{"formula": "InGaS2", "case": "2D form", "xc": "GGA-PBEsol", "remark": "doubtful", "mh* (harmonic average over directions) [m0]": 4.849}
{"formula": "NbVN2", "sg": "P3m1", "case": "+2% uniaxial strain parallel to [1-100]", "xc": "GGA-PBE", "cell parameter a [angstrom]": 3.146, "c lattice constant [angstrom]": 5.698, "calculated density [g/cm³]": 5.936, "⟨dNN⟩ [angstrom]": 1.910, "minimum distance from V to its nearest neighbors [angstrom]": 1.844, "longest V–neighbour distance in the first coordination sphere [angstrom]": 1.947}
{"formula": "HfZr2N3", "sg": "P-3m1", "case": "using the HfTi2N3 cell parameters", "xc": "GGA-PBEsol", "density of states within about 0.4 eV of the Fermi energy [states/eV per atom]": 0.248}
{"formula": "HfZrAs2P2", "sg": "Pm", "case": "+1.2% uniaxial strain parallel to [100]", "xc": "GGA-PBE", "cell parameter a [angstrom]": 6.757, "unit-cell parameter b [angstrom]": 3.599, "c lattice constant [angstrom]": 8.899, "calculated density [g/cm³]": 7.390, "⟨dNN⟩ [angstrom]": 2.653, "minimum distance from As to its nearest neighbors [angstrom]": 2.562}
{"formula": "cubic potassium zinc fluoride", "case": "-1.5% uniaxial strain parallel to [001]", "xc": "r²SCAN", "calculated density [g/cm³]": 4.063, "⟨dNN⟩ [angstrom]": 2.181, "minimum distance from Zn to its nearest neighbors [angstrom]": 1.995, "longest Zn–neighbour distance in the first coordination sphere [angstrom]": 2.034, "avg. transverse strain εT [%]": 0.426, "measured": "unstrained KZnF3 (cubic perovskite, Pm-3m): density 4.024 g/cm³ (295 K, X-ray density)"}
{"formula": "YScAlN3", "sg": "Imm2", "case": "+2.4% uniaxial strain along [001]", "xc": "GGA-PBEsol", "computed Eg [eV]": 0.4}
{"formula": "FeCr2S2Se2", "sg": "C2/m", "case": "under biaxial strain of -0.8% in the (001) plane", "xc": "MACE-MPA-0 (machine-learned potential)", "energy difference ΔE with respect to the unstrained lattice [meV per atom]": 0.687, "mean in-plane normal stress in the tension-positive convention [GPa]": -0.759}
{"formula": "Pb2HgTe3", "sg": "Imm2", "case": "using the Cd2HgTe3 cell parameters", "xc": "GGA-PBE", "⟨dNN⟩ [angstrom]": 2.877, "mean distance between the lead site and the 4 closest atoms [angstrom]": 3.035}
{"formula": "BaPtP", "sg": "P2_13", "case": "+3% [111] uniaxial strain, lateral dimensions fixed", "xc": "vdW-DF-C09", "density of states within about 0.4 eV of the Fermi energy [states/eV per atom]": 0.406}
{"formula": "zinc-blende indium arsenide", "case": "-2.4% biaxial strain parallel to (001), zero out-of-plane strain", "xc": "GGA-PBE", "remark": "without LO-TO splitting", "highest optical phonon frequency at Γ [cm-1]": 212, "measured": "unstrained InAs (zinc blende, F-43m): highest zone-centre phonon 217.3 cm⁻¹ (300 K, Raman)"}
{"formula": "SnBiSbTe4", "case": "sheet, +1.5% biaxial strain in its plane", "xc": "WC", "electron affinity χ [eV]": 4.6}
{"formula": "NaVS2", "sg": "C2/m", "case": "under biaxial strain of +1.5% in the (001) plane", "xc": "r²SCAN", "remark": "doubtful: the cells may be in different spin or electronic states, so their differences needn't come from the stated change", "maximum local spin moment [μB]": 1.764}
{"formula": "MnFeCo2Ni4", "sg": "Pmm2", "xc": "MEAM (force field)", "atomic volume [Å^3/atom]": 11}
{"formula": "La7Fe2Zn", "sg": "P4/mbm", "xc": "GGA-PBE", "magnetic moment [μ_B/atom]": 0.0}
{"formula": "GdNi2Ge2", "sg": "I4/mmm", "xc": "GGA-PBE", "atomic volume [Å^3/atom]": 17}
{"formula": "sodium germanate", "sg": "Cmc2_1", "case": "under biaxial strain of +2.25% in the (001) plane", "xc": "GGA-PBE", "mh* (harmonic average over directions) [m0]": 3.366, "energy difference ΔE with respect to the unstrained lattice [meV per atom]": 4.376, "mean in-plane normal stress in the tension-positive convention [GPa]": 2.224}